DFT results

With r2SCAN, we obtain for Rh2MnAl (Fm-3m) a calculated Eg of 0.00 eV.
Calculations on CdTi(BO3)2 (R-3) with HSE06 yield a calculated Eg of 4.49 eV.
Calculations on Ge2O3 (R-3) with r2SCAN+rVV10 yield a calculated Eg of 3.20 eV.
Calculations on CsLiO2 (Cmcm) with HSE06 yield a calculated Eg of 3.90 eV.
Calculations on intermetallic CaCd3 (Pm-3m, no. 221) with PBE yield a calculated Eg of 0.00 eV.
Calculations on the radium zinc phosphide RaZn2P2 (P-3m1, no. 164) with DD-r2SCANH with spin-orbit coupling yield a calculated Eg of 1.29 eV.
Calculations on the lithium platinum hydride Li2PtH4 (I4/mmm, no. 139) with r2SCAN+rVV10 yield a calculated Eg of 1.15 eV.
Calculations on Na4OI2 (I4/mmm) with HSE06 yield a calculated Eg of 3.74 eV.
With HSE06, we obtain for monoclinic AlNbO4 (C2/m) a calculated Eg of 5.12 eV.
Calculations on ZnGa4P4S (Imm2, no. 44) with HSE06 yield a calculated Eg of 2.50 eV.
Calculations on the manganese palladium arsenide MnPdAs2 (P-3m1, no. 164) with r2SCAN yield a calculated Eg of 0.00 eV.
With r2SCAN, we obtain for Re2N (P63/mmc) a calculated Eg of 0.00 eV.
With r2SCAN, we obtain for the strontium lanthanum titanium oxide SrLa4Ti4O15 (P321, no. 150) a calculated Eg of 3.17 eV. Measurements on SrLa4Ti4O15 (P-3c1) find a band gap of 3.82 eV (powder, diffuse reflectance onset).
With r2SCAN, we obtain for alpha-BeCl2 (Ibam, no. 72) a calculated Eg of 7.20 eV.
Calculations on the cesium copper titanium chloride Cs2CuTiCl6 (I4/mmm, no. 139) with HSE06 yield a calculated Eg of 2.70 eV.
Calculations on the tin iodide SnI2 (P42/mmc, no. 131) with HSE06 yield a calculated Eg of 1.83 eV. Experiment gives SnI2 (C2/m) a band gap of 2.4 eV.